DFT results

We ran MACE-MPA-0 (machine-learned potential) on PtCu2In (P4/mmm) and found that its lowest zone-center optical phonon frequency (negative if imaginary) is 83.12 cm^-1.

When P2Se3 (P-3m1) is calculated with rev-vdW-DF2, the bulk modulus B is 41 GPa.

When LiCaAs (P63/mmc) is calculated with PET-OMat-S (machine-learned potential), the c44 is 38.63 GPa, the polycrystalline Poisson's ratio ν (Hill average) is 0.177, the longitudinal acoustic velocity (polycrystalline average) is 5.426 km/s, the shear sound speed (polycrystalline) is 3.397 km/s and the elastic-constant Debye temperature TD is 404.2 K.

When Ca2IrNi (R3m) is calculated with HSE06+D3(BJ), the magnetic moment is 0.05 μB/atom.

When Zn6S2Se3Te (P3m1) is calculated with DFT-PBEsol, the bulk modulus B is 65 GPa.

When BeSe (P-3m1) is calculated with PET-MAD-S 1.6+D3(BJ) (machine-learned potential), the isotropic average of the lattice thermal conductivity tensor at 300 K is 37.07 W/mK, the κL perpendicular to c at 300 K is 54.24 W/mK, the c-axis component of the lattice thermal conductivity tensor at 300 K is 2.726 W/mK and the average lattice thermal conductivity of the isotopically pure crystal at 300 K is 43.54 W/mK.

When Mo3HfCN3 (P4mm) is calculated with DFT-PBEsol, the ΔEf is -0.57 eV per atom.

We ran r²SCAN50 on SrIn2I4 (C2/m) (-2.4% biaxial strain in the (010) plane, other dimensions held) and found that its calculated direct band gap is 4.962 eV.

When MgCdGe2P3As (P1) (+4.5% uniaxial strain along [010], other dimensions held) is calculated with DFT-HSE06, the calculated bandgap is 1.55 eV.

We ran GLLB-SC on SiGe3S8 (I-42m) and found that its harmonic average of the effective mass of holes over crystal directions is 1.796 mₑ.

We ran rev-vdW-DF2 on RuAl2 (Fddd) (+1% biaxial strain in the (100) plane, other dimensions held) (remark: without LO-TO splitting) and found that its highest phonon wavenumber at q = 0 (without LO–TO splitting) is 444 cm^-1.

When MnAl5 (P-62m) (+1% biaxial strain in the (0001) plane) is calculated with DFT (LDA), the lowest zone-center optical phonon frequency (negative if imaginary) is 172.1 cm^-1.

When HfTiSe4 (P21) is calculated with rVV10 (remark: doubtful: it includes the strain energy of another functional's geometry), the excess enthalpy over a mechanical mixture of P21/c HfSe2 and P21/c TiSe2 is 10.78 meV/atom.

When zinc-blende AlAs (F-43m) (+4.5% shear strain between [001] and [110]) is calculated with DFT-r2SCAN (remark: without LO-TO splitting), the highest phonon wavenumber at q = 0 (without LO–TO splitting) is 363 cm^-1. In experiments on unstrained AlAs (zinc blende, F-43m), the highest zone-centre phonon is 363 cm⁻¹ (Raman).

When PtAg3 (Pm-3m) (+2% uniaxial strain along [001]) is calculated with MACE-MPA-0 (machine-learned potential), the average volume per atom is 17.3 Å^3/atom.

We ran N12-SX on CaAg2In (Fm-3m) (at 6 GPa) and found that its calculated bandgap is 0.00 eV.